Simulation summary

EAM (force field) predicts that L12 Pd3Au has a V/N of 15.3 Å3/atom.
PBE+D3(BJ) gives Hf2ZrS5Se (Cm) a V/N of 22.1 Å3/atom.
rigid-ion Morse (force field) predicts that stishovite (SiO2) (P42/mnm) has a V/N of 8.4 Å3/atom. In experiments on it, the volume is 7.75 Å³/atom (diffraction).
revPBE+D3(BJ) predicts that Al1 As1 In1 P1 (#8) has a V/N of 23.8 Å3/atom.
LDA gives Ta2NbW3 (Pm) a V/N of 16.2 Å3/atom.
GGA-PBE predicts that O6 Sn1 Sr2 Ti1 (#225) has a V/N of 13.1 Å3/atom.
r²SCAN predicts that Al5 As2 Ga1 Sb4 (#6) has a V/N of 27.1 Å3/atom.
PBE+D3 gives Cs1 O2 Rb1 (#59) a V/N of 24.4 Å3/atom.
LDA gives Br8 Cd1 Hg3 (#25) a V/N of 30.4 Å3/atom.
GGA-PBEsol gives Pb2SSe (R-3m) a V/N of 27.6 Å3/atom.
r²SCAN gives N6 Nb1 Ta1 Ti2 V2 (#5) a V/N of 9.7 Å3/atom.
SevenNet-0 (machine-learned potential) predicts that B8N4As3P (R3m) (remark: doubtful: it relaxed to a cell whose proportions differ from the given one's by over 8%) has a V/N of 9.2 Å3/atom.
GGA-PBE predicts that YAlO3 (yttrium orthoaluminate) (#156) has a V/N of 12.6 Å3/atom. When YAlO3 (P63/mmc) is measured, the volume is 12.34 Å³/atom (diffraction).
GGA-PBEsol predicts that MgSc2S4 (magnesium scandium sulfide) (#227) has a V/N of 21.2 Å3/atom. When MgSc2S4 (Fd-3m) is measured, the volume is 21.43 Å³/atom (diffraction).
PBE+D3(BJ) predicts that Bi2Sb2Se3Te3 (Cm) has a V/N of 29.8 Å3/atom.
revTPSS predicts that Al3 As1 In1 P2 Sb1 (#6) has a V/N of 24.5 Å3/atom.
PET-OMat-S (machine-learned potential) gives ferroelectric LiNbO3 (R3c) a V/N of 11.1 Å3/atom. Measurements on it find a volume of 10.63 Å³/atom (293 K, diffraction).
GGA-PBE gives Hf1 S4 Zr1 (#65) a V/N of 23.2 Å3/atom.
GGA-PBEsol gives α-molybdenum disilicide a V/N of 13.3 Å3/atom. Measurements on it find a volume of 13.42 Å³/atom (diffraction).
GGA-PBEsol predicts that MgC2 (magnesium acetylide) (#139) has a V/N of 12.0 Å3/atom.
MACE-MPA-0+D3(BJ) (machine-learned potential) gives Al2 S1 Se1 (#187) a V/N of 23.5 Å3/atom.
PET-OMAD-S (machine-learned potential) predicts that CsLiCrO4 (F-43m) has a V/N of 19.0 Å3/atom.
PET-OMAD-S (machine-learned potential) gives Ge1 Mo1 Si1 (#107) a V/N of 14.0 Å3/atom.
WC gives Ti2TaNbSi8 (Pm) a V/N of 14.4 Å3/atom.
SevenNet-0+D3(BJ) (machine-learned potential) gives Cd2GeSiO6 (R3) a V/N of 11.0 Å3/atom.
LDA predicts that C3 Ge8 Si3 Sn6 (#6) has a V/N of 20.9 Å3/atom.
PBE+D3(BJ) predicts that Br1 Cl1 N2 Zr2 (#160) has a V/N of 17.9 Å3/atom.
r²SCAN predicts that diamond (carbon) has a V/N of 5.6 Å3/atom. Measurements on it find a volume of 5.67 Å³/atom (diffraction).
MACE-MPA-0 (machine-learned potential) gives jacobsite (Fe2MnO4) (remark: not the ground state) a V/N of 11.8 Å3/atom. Measurements on it find a volume of 10.96 Å³/atom (diffraction).
GGA-PBE gives FeSbAs (Pmn21) a V/N of 18.1 Å3/atom.
PBE+D3(BJ) predicts that Hf1 Se2 Te2 Zr1 (#8) has a V/N of 26.4 Å3/atom.
r²SCAN predicts that YLuSiGeO7 (P1) has a V/N of 13.3 Å3/atom.